DFT results

the study of doping limits (r2SCAN, against HSE06's band edges) predicts that Y4Al2O9 (P21/c) has an E_CBM − E_pin for n-type doping of 0.64 eV and a p-type doping limit relative to the valence band maximum of 1.39 eV. HSE06 gives monoclinic CdZn₂Te₃ (Cc) a calculated Eg of 1.89 eV. r2SCAN+rVV10 gives antiperovskite Mn₃InN (Pm3̄m) a calculated Eg of 0.00 eV. DD-RSH-CAM with spin-orbit coupling gives tetragonal Na₄OBr₂ (I4/mmm) a calculated Eg of 5.72 eV. r2SCAN gives interstitial Be in Mo3Pd13 (Amm2) a Be binding energy (one added atom) of 0.02 eV, a ΔV on adding one Be atom of 11.1 Å3 and a ΔM_tot of the cell on adding one Be atom of 0.00 Bohr magnetons. r2SCAN gives hexagonal Zr₂AlN (P6₃/mmc) a cell volume per atom of 16.4 Å³/atom. Experimentally, YRuO3 (Pnma) has a band gap of 0.07 eV (temperature dependence of resistivity). HSE06 gives perovskite YRuO₃ a calculated Eg of 1.77 eV. LDA predicts that rhombohedral NaMo₆Se₈ (R3̄) has a shear elastic modulus of 18 GPa and an elastic modulus (E) of 49 GPa. r2SCAN gives cubic Ni₇Zn (Fm3̄m) a shear elastic modulus of 93 GPa and an elastic modulus (E) of 243 GPa. r2SCAN gives hexagonal Mg₂Co₂I (P6₃/mmc) an E_f of -0.10 eV atom⁻¹. r2SCAN+rVV10 gives monoclinic Ca₂CdSe₃ (C2/c) a volumetric mass density of 4.80 g/cm^3, an E_hull (compound itself excluded from the hull) of 44 meV atom⁻¹ and a cohesive energy of 4.07 eV atom⁻¹. HSE06 predicts that cubic NbBO₄ (F4̄3m) has a magnetization M of 0.00 μB per atom.